At the r2SCAN level, BaLa₂Ga₂As₄ (Pc) shows a formation energy of -1.24 eV per atom.
At the r2SCAN+rVV10 level, ZrSn2Se6 (I4/mmm) shows a net magnetic moment of 0.00 μB per atom.
At the r2SCAN+rVV10 level, the (11-20) surface of LiZnIn3Bi4 (P3m1) shows a surface energy of 0.42 J/m².
According to r2SCAN+rVV10, ZnTi₂GeS₆ (P3̄m1) has a density of 3.86 g/cm³, an energy above competing phases of 185 meV/atom, a cohesive energy of 4.39 eV/atom and a states at Fermi level of 0.22 per eV per atom.
According to r2SCAN, InSnO₃ (R3̄) has a density of 6.18 g/cm³, an energy above competing phases of 258 meV/atom, a cohesive energy of 4.34 eV/atom and a states at Fermi level of 0.08 per eV per atom.
According to r2SCAN+U+rVV10, MnNbP₂O₆ (P1̄) (remark: the magnetic order is undecided) has a largest atomic moment of 4.23 μB, a magnetisation of 0.00 T, a size of the spin polarisation at Fermi level of 0.00 % and a lead of parallel spins over the best other order of -2 meV per magnetic atom.
At the r2SCAN+U level, Cu₂ZnO₄ (I4₁/a) shows a calculated least direct gap of 0.91 eV.
According to r2SCAN, NaTaWN₄ (Pnma) has a density of 8.19 g/cm³, an energy above competing phases of -12 meV/atom and a cohesive energy of 6.02 eV/atom.
Measurements on MgTe (P63mc) find a volume of 33.00 Å³/atom (diffraction). According to r2SCAN, MgTe (Fm3̄m) (no spin) has a volume of 26.3 Å³ per atom.
At the r2SCAN+U level, Fe₆AlTi₄O₁₆(AsO₄) (C2) shows a density of 3.94 g/cm³ and an energy above competing phases of 107 meV/atom.
At the r2SCAN level, MnAl₄ (Im3̄m) shows a bulk modulus of 81 GPa.
According to r2SCAN+rVV10, K8LiV4Mn3H24 (Pm-3m) has a net magnetic moment of 0.50 μB per atom.
According to r2SCAN, 6H-BaTcO3 (P63/mmc) has a largest atomic moment of 1.46 μB, a magnetisation of 0.00 T and a lead of parallel spins over the best other order of -307 meV per magnetic atom.
At the r2SCAN+U level, the LuCuO₃(011) surface (Pna2₁) (another cut) (remark: may be polar) shows a surface energy of 1.07 J/m².
According to PBEsol, the Zn₁₁Sn₃Ge₄Sb₂Te₁₀(001) surface (I4̄m2) has a surface energy of 0.45 J/m².
At the r2SCAN+U level, Ti₂Nb₆O₁₁ (C2/m) shows a volume of 12.4 Å³ per atom.
According to r2SCAN+rVV10, BiCu(CO₃)₂ (P3₁21) has a formation energy of -1.29 eV per atom.
At the r2SCANh level, NaGaH₄ (P2₁/c) shows a calculated band gap of 2.91 eV.
According to r2SCAN+rVV10, MgGe2Se5 (Cmcm) has a density of 4.38 g/cm³ and a cohesive energy of 3.49 eV/atom.
According to r2SCAN, Cu₂NbO₄F (P2₁/c) has a volume of 11.2 Å³ per atom.
As measured, TeO3 (R-3c) has a formation enthalpy of -348 kJ/mol (298 K). At the r2SCAN+rVV10 level, TeO3 (R-3) shows a formation energy of -0.94 eV per atom.
At the r2SCAN level, the ReCoB(112) surface (Pnma) (no spin) shows a work function of 5.07 eV.
According to r2SCAN+U+rVV10, V(AsO₄)F (Cm) has a density of 3.21 g/cm³ and an energy above competing phases of 167 meV/atom.
At the r2SCAN+U+rVV10 level, WSeF2 (Cmcm) shows a net magnetic moment of 0.00 μB per atom.
According to r2SCAN+rVV10, HfO(CO₃) (Pbca) has a density of 6.78 g/cm³, an energy above competing phases of 6 meV/atom and a cohesive energy of 6.92 eV/atom.
At the r2SCAN level, half-Heusler LiCdP shows a volume of 18.8 Å³ per atom.
According to r2SCAN, NbVO5 (I-4) has a bulk modulus of 47 GPa.
According to r2SCAN, InGeO (Cmme) has a formation energy of -1.01 eV per atom.
According to diffusion Monte Carlo on cohesion (with LDA's fixed nodes), Sr₃C₄Te (C2/m) has a cohesive energy by diffusion Monte Carlo of 5.34 eV per atom.
According to r2SCAN, BaSrNi2O4 (I4/mmm) has a formation energy of -1.91 eV per atom.
At the r2SCAN level, MnTcO₄ (P2/c) shows a volume of 9.9 Å³ per atom.
According to r2SCAN, HfTcSb (F4̄3m) has a formation energy of -0.18 eV per atom.